HSE06@PBE gives trigonal GaAlN$_2$ (P3m1) a computed energy gap of 3.97 eV.
r2SCAN gives InGa5As5Sb (P3m1) (+2.4% biaxial strain in the (0001) plane, other dimensions held) a computed energy gap of 0.00 eV.
HSE06 gives trigonal ScAlBN$_3$ (P3m1) (cell parameters taken from GaAlBN$_3$) a computed energy gap of 3.44 eV.
GW (G0W0@PBE) gives 2H-SnS$_2$ ([1$\bar{1}$00]–[0001] shear strain: +1.8%) a computed energy gap of 1.95 eV. In the lab, unstrained SnS2 (berndtite, P-3m1) shows a band gap of 2.1 eV.
PBE gives trigonal Li$_2$SnF$_6$ (P$\bar{3}$1m) (ε_[11$\bar{2}$0] = +0.5%, uniaxial) a computed energy gap of 5.05 eV.
LAK predicts that In3GaN4 (P3m1) (+3.6% biaxial strain in the (10-10) plane) (remark: doubtful: so small a gap may close between the k-points) has a computed energy gap of 0.06 eV.
PBE+SOC predicts that tetragonal Zn$_4$SSe$_3$ (P4/mmm) has a computed energy gap of 0.00 eV.
B3LYP predicts that orthorhombic ScAl$_2$N$_3$ (Cmc2$_1$) has a computed energy gap of 4.68 eV.
revPBE+D3 predicts that LiPS3 (C2/m) (+2% uniaxial strain along [010], other dimensions held) has a computed energy gap of 1.77 eV.
r2SCAN predicts that trigonal MgHgSe$_2$ (P3m1) has a computed energy gap of 0.67 eV.
PBE gives zinc-blende CdS ((001)-plane biaxial strain: -3%, cell clamped out of plane) a computed energy gap of 1.14 eV. In experiments on unstrained CdS (sphalerite, F-43m), the band gap is 2.42 eV (298 K).
TPSS gives monoclinic Ge$_2$STe (Cm) (ε_[100] = -1.2%, uniaxial) a computed energy gap of 0.76 eV.
HSE06@PBE gives wurtzite ZnS a computed energy gap of 3.47 eV. Experiment gives it a band gap of 3.91 eV (2H, 2 K, gap at Gamma).
PBEsol predicts that In2ScAlN4 (R3m) (-1% biaxial strain in the (0001) plane) has a computed energy gap of 1.45 eV.
PBEsol predicts that a freestanding sheet of In$_2$SeS (isotropic in-plane strain of -1.2%) has a computed energy gap of 1.89 eV.
PBEsol gives Zr2TiVSi4 (Pmm2) (at 9 GPa) a computed energy gap of 0.00 eV.
HSE06@PBE gives matlockite-type BaFI (P4/nmm) a computed energy gap of 4.81 eV.
PBEsol gives LaNbO4 (P-4m2) a computed energy gap of 1.33 eV. When LaNbO4 (monoclinic fergusonite, C2/c) is measured, the band gap is 4.35 eV (powder, UV-vis diffuse reflectance).
PBEsol0 gives Ga2AlBAs4 (Pm) (+1.5% uniaxial strain along [100]) a computed energy gap of 1.80 eV.
PBE predicts that BaBeS2 (P3m1) has a computed energy gap of 1.44 eV.
GLLB-SC predicts that trigonal HgMg$_3$S$_3$Se (P3m1) has a computed energy gap of 2.55 eV.
GW (G0W0@PBE) gives orthorhombic GaN (Fmm2) a computed energy gap of 1.67 eV. In the lab, GaN (P63mc) shows a band gap of 3.5 eV (bulk).
PBE0@PBE predicts that orthorhombic BaSnZr$_2$O$_6$ (Pmm2) (biaxial ε$_∥$ = -0.5%, (001) plane) has a computed energy gap of 4.87 eV.
LAK gives cubic InBSF$_4$ (F$\bar{4}$3m) a computed energy gap of 0.00 eV.